DFT results

KAu2AsSe4 (space group I222) by DFT (r2SCAN) => onset of the high-absorption region (α ≥ 10/μm) 1.906 eV, reflectivity R(λ = 589 nm) 28.63 %, n at 589 nm 3.117, absorption index k at 589 nm 0.720, n at 193 nm 2.000, absorption index k at 193 nm 1.622
YScGa6Al4N12 (space group C2) by RS-DDH => onset of the high-absorption region (α ≥ 10/μm) 4.777 eV, reflectivity R(λ = 589 nm) 14.91 %, n at 589 nm 2.258, absorption index k at 589 nm 0.000, n at 193 nm 3.064, absorption index k at 193 nm 0.792
BeZn2Hg2Te5 (space group Pm) by hybrid DFT (HSE06) => onset of the high-absorption region (α ≥ 10/μm) 2.406 eV, reflectivity R(λ = 589 nm) 30.19 %, n at 589 nm 3.392, absorption index k at 589 nm 0.380, n at 193 nm 1.887, absorption index k at 193 nm 2.322
Bi2OS2 (space group P4/nmm) by r²SCAN+D3(BJ) => onset of the high-absorption region (α ≥ 10/μm) 1.645 eV, reflectivity R(λ = 589 nm) 44.39 %, n at 589 nm 4.296, absorption index k at 589 nm 1.688, n at 193 nm 1.241, absorption index k at 193 nm 2.196
Ba2SnTeS6 (space group Pmn2_1) by hybrid DFT (HSE06) => onset of the high-absorption region (α ≥ 10/μm) 2.045 eV
ZnSnO3 (space group R-3c) by DFT (r2SCAN) => onset of the high-absorption region (α ≥ 10/μm) 3.708 eV, reflectivity R(λ = 589 nm) 13.28 %, n at 589 nm 2.147, absorption index k at 589 nm 0.006, n at 193 nm 2.279, absorption index k at 193 nm 0.523
RhPSe (space group P2_13) by BEEF-vdW => onset of the high-absorption region (α ≥ 10/μm) 1.553 eV, reflectivity R(λ = 589 nm) 54.33 %, n at 589 nm 5.410, absorption index k at 589 nm 2.510, n at 193 nm 1.128, absorption index k at 193 nm 1.792
CuGa2AsS2 (space group I-4m2) by GAM => onset of the high-absorption region (α ≥ 10/μm) 2.276 eV, reflectivity R(λ = 589 nm) 26.93 %, n at 589 nm 3.089, absorption index k at 589 nm 0.433, n at 193 nm 1.959, absorption index k at 193 nm 2.600
silver phosphate (Ag3PO4) (space group R3c) by DFT (r2SCAN) => onset of the high-absorption region (α ≥ 10/μm) 3.769 eV, reflectivity R(λ = 589 nm) 12.65 %, n at 589 nm 2.099, absorption index k at 589 nm 0.087, n at 193 nm 2.010, absorption index k at 193 nm 0.906; vs experiment: Ag3PO4 (P-43n): refractive index = 1.975 (powder, at 589 nm, grain immersion in index oils)
Ti3Pd3GeSi2 (space group Imm2) by DFT (PBEsol) => onset of the high-absorption region (α ≥ 10/μm) 1.533 eV, reflectivity R(λ = 589 nm) 63.97 %, n at 589 nm 4.761, absorption index k at 589 nm 4.434, n at 193 nm 1.141, absorption index k at 193 nm 2.646
Sc2VAsO8 (space group I-4m2) by DFT (r2SCAN) => onset of the high-absorption region (α ≥ 10/μm) 4.044 eV, reflectivity R(λ = 589 nm) 14.17 %, n at 589 nm 2.207, absorption index k at 589 nm 0.000, n at 193 nm 2.680
CuAgHgSiSe2Te2 (space group Aem2) by DFT (PBEsol) => onset of the high-absorption region (α ≥ 10/μm) 1.331 eV, reflectivity R(λ = 589 nm) 35.25 %, n at 193 nm 1.736, absorption index k at 193 nm 2.074
Al2AsN (space group Cm) by hybrid DFT (HSE06) => onset of the high-absorption region (α ≥ 10/μm) 3.416 eV, reflectivity R(λ = 589 nm) 23.81 %, n at 589 nm 2.906, absorption index k at 589 nm 0.000, n at 193 nm 2.245, absorption index k at 193 nm 2.228
Ag4Hg2SiGeS8 (space group Pm) by DFT (PBEsol) => onset of the high-absorption region (α ≥ 10/μm) 2.001 eV, reflectivity R(λ = 589 nm) 28.36 %, n at 589 nm 3.178, absorption index k at 589 nm 0.538, n at 193 nm 2.100, absorption index k at 193 nm 1.712
Al5GaAsP5 (space group R3) by B1WC => onset of the high-absorption region (α ≥ 10/μm) 3.857 eV, reflectivity R(λ = 589 nm) 24.53 %, n at 589 nm 2.963, absorption index k at 589 nm 0.000, n at 193 nm 2.056, absorption index k at 193 nm 3.034
Ge2O3 (space group R-3) by hybrid DFT (HSE06) => onset of the high-absorption region (α ≥ 10/μm) 4.635 eV, reflectivity R(λ = 589 nm) 11.60 %, n at 589 nm 2.033, absorption index k at 589 nm 0.000, n at 193 nm 1.954, absorption index k at 193 nm 0.739
SrMg2Al2N4 (space group Cm) by v2-sregTM => onset of the high-absorption region (α ≥ 10/μm) 3.551 eV, reflectivity R(λ = 589 nm) 17.11 %, n at 589 nm 2.411, absorption index k at 589 nm 0.000, n at 193 nm 2.205, absorption index k at 193 nm 1.243
VSe2H (space group R3m) by rev-vdW-DF2 => onset of the high-absorption region (α ≥ 10/μm) 1.635 eV, reflectivity R(λ = 589 nm) 49.66 %, n at 589 nm 5.043, absorption index k at 589 nm 1.885, n at 193 nm 1.183, absorption index k at 193 nm 1.550
ordered CsNa0.5Li0.5GeF6 (space group C2) by DFT (PBEsol) => onset of the high-absorption region (α ≥ 10/μm) 7.030 eV, reflectivity R(λ = 589 nm) 3.295 %, n at 589 nm 1.444, absorption index k at 589 nm 0.000, n at 193 nm 1.642, absorption index k at 193 nm 0.014
ordered SnSe0.25S0.75 (space group Cm) by mBEEF => onset of the high-absorption region (α ≥ 10/μm) 1.439 eV, reflectivity R(λ = 589 nm) 49.83 %, n at 589 nm 4.820, absorption index k at 589 nm 2.135, n at 193 nm 1.057, absorption index k at 193 nm 2.007
CoAsP (space group P2_1/c) by optPBE-vdW => onset of the high-absorption region (α ≥ 10/μm) 0.992 eV, reflectivity R(λ = 589 nm) 51.64 %, n at 589 nm 5.472, absorption index k at 589 nm 1.837, n at 193 nm 1.442, absorption index k at 193 nm 2.645
SrCaAg4Ge2S8 (space group P222) by DFT (PBEsol) => onset of the high-absorption region (α ≥ 10/μm) 2.208 eV, reflectivity R(λ = 589 nm) 30.86 %, n at 589 nm 3.474, absorption index k at 589 nm 0.286, n at 193 nm 2.016, absorption index k at 193 nm 1.917
Hf2TiPtS8 (space group P2/m) by HSE06+D3 => onset of the high-absorption region (α ≥ 10/μm) 1.855 eV, reflectivity R(λ = 589 nm) 29.75 %, n at 589 nm 3.183, absorption index k at 589 nm 0.790, n at 193 nm 2.147, absorption index k at 193 nm 1.092
wurtz-stannite Ag2CdGeS4 by hybrid DFT (HSE06) => onset of the high-absorption region (α ≥ 10/μm) 3.283 eV, reflectivity R(λ = 589 nm) 20.68 %, n at 589 nm 2.666, absorption index k at 589 nm 0.076, n at 193 nm 2.349, absorption index k at 193 nm 1.372